Q: What does r2SCAN+D3(BJ)-ATM give for rhombohedral LiLu2NbO6 [R3, no. 146]?
A: The mean high-frequency relative permittivity is 4.022, the long-wavelength index of refraction (isotropic average) is 2.006 and the ne − no is -0.063.

Task: estimate the DFT (r2SCAN) result for MgCoGe [P4/nmm] (remark: without LO-TO splitting).
Answer: ω_max(Γ) 300 cm⁻¹

Task: estimate the optB88-vdW result for LaCoC2 [Amm2].
Answer: volume per atom 13.7 Å³/atom

Q: What does DFT (r2SCAN) give for orthorhombic Sr2NiCuP2 [Amm2, no. 38]?
A: The theoretical E_gap is 0.00 eV.

Task: estimate the DFT (PBEsol) result for Cu2CdSiS4 [I-42m].
Answer: bulk elastic modulus 85 GPa

Task: estimate the DFT (r2SCAN) result for rhombohedral InSi2 [R-3m, no. 166].
Answer: crystallographic density Dx 4.458 g/cm^3, average distance from each atom to its closest neighbor 2.597 Å, lattice parameter a 3.733 Å, c lattice constant 15.83 Å and mean bond length between the Si site and its 7 nearest neighbours 2.768 Å

Task: estimate the DFT (PBEsol) result for orthorhombic La2Co8AlGa [Immm, no. 71].
Answer: ΔHf -0.17 eV per atom

Q: What does DFT (PBEsol) give for tetragonal TiVNi2Si4 [P4/mmm, no. 123]?
A: The electronic density of states near the Fermi level (within about 0.2 eV) is 0.625 states/eV per atom, the electron spin polarization in an energy window around EF is 21.50 % and the highest spin magnetic moment among all atomic sites is 0.590 μB.

Task: estimate the PET-OMat-S (machine-learned potential) result for trigonal BaCoIrO6 [P312, no. 149].
Answer: S-wave velocity of the polycrystalline material 2.437 km/s and Debye temperature ΘD from the average sound velocity 332.8 K

Task: estimate the SevenNet-l3i5 (machine-learned potential) result for orthorhombic Hf2VCN2 [Imm2, no. 44] (remark: not the ground state).
Answer: ΔHf -1.26 eV per atom

Q: What does DFT (r2SCAN) give for ZrIrRhNi [Pmmm]?
A: The volume per atom is 14.6 Å³/atom.

Task: estimate the DFT (LDA) result for tetragonal FePdPt2 [P4/mmm, no. 123] (under uniaxial strain of -0.75% in the [110] direction).
Answer: net spin moment 1.04 μB per atom

Task: estimate the r2SCANh result for scheelite-type scandium orthovanadate [I41/a, no. 88] (ε_biax = +1.5% in the (001) plane).
Answer: theoretical minimum direct energy gap 3.695 eV, strain energy 5.026 meV atom⁻¹ and mean biaxial stress (tension positive) 5.026 GPa
When unstrained ScVO4 (I41/amd) is measured, the optical gap is 3.49 eV (77 K, lowest band of the luminescence excitation spectrum).

Q: What does DFT (PBEsol) give for hexagonal Al3PAs2 [P63mc, no. 186]?
A: The theoretical minimum direct energy gap is 1.784 eV.

Q: What does hybrid DFT (HSE06) give for cubic Mg2Sc6NO [Fm-3m, no. 225] (remark: doubtful: the average over energy may be far from the value at the Fermi level itself, and can even change the other way)?
A: The electronic density of states near the Fermi level (within about 0.2 eV) is 0.297 states/eV per atom.

Q: What does PET-MAD-S 1.6 (machine-learned potential) give for cubic barium hexafluorostannate [Fm-3m, no. 225] (ε_biax = +1.6% in the (001) plane)?
A: The strain energy is 3.770 meV atom⁻¹ and the mean biaxial stress (tension positive) is 1.488 GPa.